Within r2SCAN+rVV10, Bi1 K1 Se2 in R-3m, rhombohedral is found to have a lattice constant a of 4.256 Å and a lattice constant c of 22.922 Å. Experiment gives Bi1 K1 Se2 (R-3m) a = 4.264, c = 23.029 Å (298 K, synchrotron powder diffraction).

Se4 Sn2 Sr1 in Fdd2, orthorhombic was studied in GGA-PBE, where its volume equals 31.3 Å³/atom. In experiments on it, the volume is 28.99 Å³/atom (293 K, diffraction).

Within r2SCAN+rVV10, A15 Mo3Si in Pm-3n, cubic is found to have a formation energy of -0.34 eV/atom. In experiments on it, the formation enthalpy is -116.4 kJ/mol (cubic).

Within r²SCAN, MnP-type RhGe is found to have a lattice constant a of 5.665 Å, a lattice constant b of 3.314 Å and a lattice constant c of 6.435 Å. In experiments on it, a = 5.7, b = 3.25, c = 6.48 Å (diffraction, on the paper's own axes).

Within optB88-vdW, weissbergite (TlSbS2) is found to have a lattice constant a of 6.181 Å, a lattice constant b of 6.576 Å, a lattice constant c of 11.914 Å, a cell angle α of 103.63 degrees, a cell angle β of 96.91 degrees and a cell angle γ of 106.13 degrees. As measured, it has a = 6.123, b = 6.293, c = 11.838 Å (on the paper's own axes).

Al1 Ni2 Ta1 in Fm-3m, cubic was studied in optB88-vdW, where its lattice constant a equals 5.977 Å. In the lab, Al1 Ni2 Ta1 (Fm-3m) shows a = 5.96 Å.

B1 C1 Mo2 in Cmcm, orthorhombic was studied in r²SCAN, where its cohesive energy equals 6.55 eV per atom.

Within optB88-vdW, Re2Al in I4/mmm is found to have a lattice constant a of 2.997 Å and a lattice constant c of 9.664 Å. When it is measured, a = 2.98, c = 9.58 Å (powder).